1. yttrium aluminum nitride YAlN$_2$ in #123, on the lattice of YScN2: PBEsol mean nearest-neighbor separation 2.337 Å, mean distance d$_{avg}$ of the 6 nearest atoms from the Al site 2.341 Å
2. Ta$_3$Mn$_8$Al intermetallic in #156: PBE net magnetization 0.00 μ_B/atom
3. silver fluoride AgF$_2$ in #225: PBE+D3(BJ) N(E) within ~0.2 eV of E$_F$ 2.025 states/eV per atom, Fermi velocity averaged over the Fermi surface 1.051 10⁵ m/s, energy per atom referenced to the Pbca structure 154.7 meV/atom
4. TiBr3, sheet, -1.5% uniaxial strain along a shortest lattice vector: PBE work function Φ 4.83 eV
5. Au2In2Bi in P3m1: PET-OMat-S (machine-learned potential) (remark: without LO-TO splitting) highest-frequency Γ mode without LO–TO splitting 127 cm-1
6. Ba$_8$As$_4$OH$_2$ in #139: PBEsol lowest Γ-point phonon frequency excluding acoustic modes (imaginary reported as negative) -148.7 cm-1
7. ZrSnHf2Si4O16 in Immm, -3.6% biaxial strain in the (001) plane, other dimensions held: HSE06@PBE calculated bandgap 4.36 eV
8. indium oxide In$_2$O$_3$ in #164: MACE-MPA-0 (machine-learned potential) cell volume per atom 13.0 Å^3/atom [observed: In2O3 (R-3c): volume 12.61 Å³/atom (diffraction)]
9. hcp Ag in #194, -2.4% biaxial strain in the (0001) plane: EAM (force field) lowest Γ-point phonon frequency excluding acoustic modes (imaginary reported as negative) 73.44 cm-1
10. TiSSe, 2D sheet, -1.2% biaxial strain in its plane: PBE N(E) within ~0.2 eV of E$_F$ 0.258 states/eV per atom, energy relative to the unstrained structure 2.939 meV/atom, average in-plane stress σ$_{2D}$ (+ tensile, − compressive) -0.993 N/m
11. Nb in Im-3m: GFN1-xTB (tight binding) Voigt–Reuss–Hill shear modulus 35.59 GPa, isotropic Young's modulus in the Voigt–Reuss–Hill (VRH) scheme 95.47 GPa, elastic stiffness c11 141.5 GPa, elastic stiffness c12 79.49 GPa, elastic stiffness c44 39.03 GPa [observed: shear modulus 37 GPa, Young's modulus 104 GPa (bcc), C11 247.4 GPa (bcc, single crystal, ultrasonic), C12 139 GPa (bcc, single crystal), C44 28.73 GPa (bcc, single crystal, 300 K, adiabatic)]
12. Pt4GeSi3 in R3m: revPBE N(E) within ~0.2 eV of E$_F$ 0.222 states/eV per atom
13. Ru$_3$Co$_2$Ga$_5$ intermetallic in #166: SevenNet-0 (machine-learned potential) cell volume per atom 13.3 Å^3/atom
14. Hf$_2$AgCd intermetallic in #99, -1.5% biaxial strain in the (001) plane: PBE (remark: without LO-TO splitting) highest-frequency Γ mode without LO–TO splitting 156 cm-1
15. lanthanum yttrium oxide LaYO$_3$ in #164, +3% biaxial strain in the (0001) plane: rVV10 (remark: doubtful) directionally averaged hole effective mass (harmonic mean) 2.595 m_0
16. TiSiC$_2$ in #186, -0.8% biaxial strain in the (11-20) plane: PBE a-axis lattice constant 3.178 Å, c 10.64 Å, D$_{calc}$ 3.546 g cm⁻³, mean nearest-neighbor separation 1.929 Å, minimum distance from Si to its nearest neighbors 1.901 Å, longest center-to-vertex distance in the Si coordination polyhedron 1.930 Å
17. anatase-type ZrO$_2$: PBE cell volume per atom 14.7 Å^3/atom [observed: ZrO2 (P21/c): volume 11.72 Å³/atom (diffraction)]
18. ScCu2GaO4 in P312, +3% biaxial strain in the (0001) plane: PET-OMAD-S (machine-learned potential) energy relative to the unstrained structure 14.81 meV/atom, average in-plane normal stress (+ tensile, − compressive) 6.387 GPa
19. barium scandium tantalum oxide Ba$_2$ScTaO$_6$ in #25, +3% uniaxial strain along [100], other dimensions held: r²SCAN calculated minimum direct energy gap 1.892 eV [observed: unstrained Ba2ScTaO6 (Fm-3m): band gap 4.66 eV (powder, diffuse reflectance)]
20. rubidium lithium lutetium chloride Rb$_2$LiLuCl$_6$ in #166: WC electron effective mass m* 1.05 m_0
21. titanium vanadium oxide Ti$_3$VO$_6$ in #146, +1.5% uniaxial strain along [11-20]: PBEsol (remark: doubtful) N(E) within ~0.2 eV of E$_F$ 0.273 states/eV per atom
22. ZnSiPAs in #160: PET-MAD-S 1.6 (machine-learned potential) formation enthalpy -0.18 eV/atom
23. BiAlSb2Te6 in R3m, +2.4% biaxial strain in the (0001) plane: r2SCAN+D3(BJ) perpendicular strain ε$_⊥$ along the (0001) normal -2.588 %
24. Tb2BiO2 in I4/mmm, +1.5% biaxial strain in the (100) plane: PET-OMat-S (machine-learned potential) energy relative to the unstrained structure 3.407 meV/atom, average in-plane normal stress (+ tensile, − compressive) 1.729 GPa
25. hafnium chromium nitride HfCrN$_2$ in #187, on the lattice of HfTiN2: HSE06 net magnetization 0.54 μ_B/atom
26. Mg2GeO4 in P-3m1, -0.5% biaxial strain in the (0001) plane: PBE cell volume per atom 11.3 Å^3/atom [observed: unstrained Mg2GeO4 (Fd-3m): volume 10.01 Å³/atom (diffraction)]
27. strontium bismuth tantalum oxide Sr$_2$BiTaO$_6$ in #25, at 6 GPa: PBEsol a-axis lattice constant 3.936 Å, b-axis lattice constant 7.569 Å, c 5.144 Å, D$_{calc}$ 7.163 g cm⁻³, mean nearest-neighbor separation 2.070 Å, minimum distance from O to its nearest neighbors 1.862 Å
28. aluminum nitride AlN, 2D sheet, -1.6% biaxial strain in its plane: rev-vdW-DF2 ionization energy 5.49 eV
29. wurtzite SiC: HSE06@PBE calculated bandgap 3.20 eV [observed: band gap 3.2 eV (2H)]
30. TaTiW$_2$ intermetallic in #216: PBEsol N(E) within ~0.2 eV of E$_F$ 1.088 states/eV per atom, Fermi velocity averaged over the Fermi surface 5.441 10⁵ m/s, Voigt–Reuss–Hill shear modulus 81.34 GPa, isotropic Young's modulus in the Voigt–Reuss–Hill (VRH) scheme 218.9 GPa, elastic stiffness c11 347.0 GPa, elastic stiffness c12 180.7 GPa
31. MgCdZn8O10 in P3m1, +1% uniaxial strain along [1-100]: MACE-MPA-0 (machine-learned potential) energy relative to the unstrained structure 0.420 meV/atom, uniaxial tensile stress (negative in compression) 1.055 GPa
32. defect chalcopyrite CdGa$_2$Se$_4$, +1% biaxial strain in the (110) plane: PBEsol electron effective mass m* 0.13 m_0 [observed: unstrained CdGa2Se4 (I-4): electron mass 0.14 m_e (single crystal, 13 K, analysis of measured exciton spectra)]